| compound | symmetry | observed | method | result |
|---|---|---|---|---|
| rubidium sodium aluminum fluoride (Rb2NaAl3F12) | R-3m | Rb2NaAl3F12 (P21/m): volume 13.57 Å³/atom (diffraction) | r²SCAN | volume 13.9 Å³/atom |
| C10H10ClFN2OS | P-1 | - | r2SCAN+rVV10 | C 2p orbital occupancy per atom 2.7; carbon 2p band centre (filled states only, valence band top at zero) -5.47 eV; H 1s orbital occupancy per atom 0.6; hydrogen 1s band centre (filled states only, valence band top at zero) -6.37 eV; O 2p orbital occupancy per atom 4.6; oxygen 2p band centre (filled states only, valence band top at zero) -4.06 eV |
| nickel rhodium vanadium sulfide (NiRhVS4) | Imma | - | r²SCAN | Ni–S nearest-neighbor distance 2.19 Å; V–S nearest-neighbor distance 2.38 Å; Rh–S nearest-neighbor distance 2.39 Å |
| tantalum cobalt silicide (Ta6Co16Si7) | Fm-3m | - | r²SCAN | D(E_F) with spin-orbit interaction 0.69 per eV per atom; SOC-corrected cohesive energy 5.72 eV per atom |